PET-MAD-S 1.6 (machine-learned potential) gives ordered Hf$_{0.75}$Zr$_{0.25}$O$_2$ in P$\bar{4}$m2 (-0.8% biaxial strain in the (100) plane) a volume of 11.0 Å3/atom.
LDA gives CoRu in Cmmm a net magnetic moment μ of 0.88 μB per atom.
PBEsol predicts that ordered In$_{0.5}$Al$_{0.5}$As$_{0.5}$Sb$_{0.5}$ in Pmm2 (+1.5% biaxial strain in the (100) plane) has an E(ε) − E(0) of 3.930 meV per atom and an average in-plane stress (tensile positive) of 1.501 GPa.
PET-MAD-S 1.6+D3(BJ) (machine-learned potential) gives AsClGaLi in I2$_1$2$_1$2$_1$ (+2% biaxial strain in the (010) plane, other dimensions held) (remark: without LO-TO splitting) a highest Γ-point phonon frequency of 327 cm-1.
PBEsol predicts that B2 AlNi has a volume of 11.7 Å3/atom. As measured, it has a volume of 11.96 Å³/atom (diffraction).
SevenNet-l3i5 (machine-learned potential) gives CHfSiV in R3m (remark: doubtful: it relaxed to a cell whose proportions differ from the given one's by over 8%) a formation energy of -0.68 eV/atom.
r2SCAN predicts that wurtzite InP in P6$_3$mc has a volume of 25.7 Å3/atom. In experiments on InP (F-43m), the volume is 25.03 Å³/atom (diffraction).
PET-OMat-S (machine-learned potential) gives NbO$_4$V in I$\bar{4}$m2 a volume of 12.9 Å3/atom.
LDA gives PtTe2 in P-3m1 a volume of 23.5 Å3/atom. Measurements on PtTe2 (P-3m1) find a volume of 24.43 Å³/atom (diffraction).
PBE predicts that Ca$_3$LaPb$_8$ in P$\bar{4}$m2 has a DOS near E$_F$ (about ±0.4 eV) of 0.644 states/eV per atom.
PBEsol gives V2CSi in R-3m (on the lattice of Nb2CSi) a mean nearest-neighbour (NN) spacing of 2.278 Å and an average distance from the V site to its 3 nearest neighbors of 2.075 Å.
PBE gives ordered KCaAs$_{0.5}$P$_{0.5}$ in P4mm a min. optical phonon freq. at Γ (imag. as negative) of 47.75 cm-1, a mean clamped-ion dielectric constant of 5.715 and a directionally averaged long-wavelength refractive index of 2.391.